Computed values

Calculations on Sb2O3 (Fdd2) with PBEsol yield an average volume per atom of 20.9 Å³ per atom. In experiments on Sb2O3 (Fd-3m), the volume is 17.34 Å³/atom (diffraction).
With MACE-MPA-0+D3(BJ) (machine-learned potential), we obtain for AuI (gold monoiodide) (P63mc, No. 186) a softest optical mode frequency at q = 0 (negative if unstable) of 19.59 cm^-1.
With PBE, we obtain for a sheet of ordered HfSe1.5S0.5 (uniaxial strain εxx = -1.6%, x ∥ shortest lattice vector) an electron affinity χ of 5.02 eV.
Calculations on KMgScN2 (P-4m2, No. 115) (under uniaxial strain of +1.6% in the [001] direction) with PBE0+D3(BJ)-ATM yield a computed band gap Eg of 3.14 eV.